[HSE06 hybrid DFT] SnAg6Sr2 in P-3m1, (10-10) slab, 10.3 Å film (remark: doubtful: it includes the strain energy of another functional's geometry): surface energy = 0.63 J/m²
[TM] RbLiZnO2 in C2/m, S substituting for O (3-fold site), 12.5% S: theoretical largest energy gap near the Fermi level = 2.163 eV, theoretical HOMO-LUMO energy gap ΔEHL = 2.163 eV
[HLE16] Pb3MgS2Se2 in R3m: me* = 0.37 m_0
[HSE06 hybrid DFT] CoPSe in P21/c, (100) slab, 11.1 Å film: IP = 5.30 eV
[DFT (PBEsol)] TaAlN2 in P3m1, (11-20) surface, 7.8 Å film: avg. NN distance rNN = 1.891 Å, slab thickness between the outermost nuclei = 6.240 Å, min. internuclear distance = 1.813 Å
[HSE06 hybrid DFT] alpha-ThCl4, (100) slab, 9.7 Å film: surface energy = 0.10 J/m²
[r2SCAN meta-GGA] PbO2 in I4/m: lattice constant a = 11.22 Å, unit-cell edge length c = 3.388 Å, volumetric mass density = 7.454 g/cm^3, avg. NN distance rNN = 2.170 Å, min. internuclear distance = 2.157 Å; vs experiment: PbO2 (β, P42/mnm): density 9.375 g/cm³ (single crystal)
[r2SCAN meta-GGA] Tl3PO4 in P63: theoretical E_gap = 2.95 eV
[r2SCAN meta-GGA] InSnSb in P3m1, (11-20) surface, 4.3 Å film: avg. NN distance rNN = 2.879 Å, slab thickness between the outermost nuclei = 2.643 Å, min. internuclear distance = 2.876 Å
[HSE06 hybrid DFT] PtMo in P4/mmm: density of states within about 0.2 eV of the Fermi energy = 0.613 states/eV per atom, average Fermi velocity = 5.470 10⁵ m/s
[HSE12s] Ba2ScTaO6 in Amm2: theoretical largest energy gap near the Fermi level = 3.148 eV, theoretical HOMO-LUMO energy gap ΔEHL = 3.148 eV; vs experiment: Ba2ScTaO6 (Fm-3m): band gap 4.66 eV (powder, diffuse reflectance)
[optB86b-vdW] Si4Ge3Sn in Amm2, neutral Si vacancy (next to 4 Si), 32-atom cell, from the pure elements (remark: doubtful: it includes the strain energy of another functional's geometry): formation energy E_f = 0.63 eV
[r2SCAN meta-GGA] Ga3Cu4AgY2 in C222, Sn_Ga center (4-fold site), 1 in 9: ΔE_sub = -0.06 eV
[HSE06 hybrid DFT] Si7C in I-42m (remark: doubtful: it includes the strain energy of another functional's geometry): formation energy = 0.09 eV atom⁻¹
[DFT (PBEsol)] AgPd2V in P4/mmm, (110) slab, 7.8 Å film (remark: doubtful): density of states within about 0.2 eV of the Fermi energy = 0.905 states/eV per atom
[MACE-MPA-0 (machine-learned potential)] TlCl in Fm-3m, (001) slab, 12.7 Å film: surface energy = 0.08 J/m²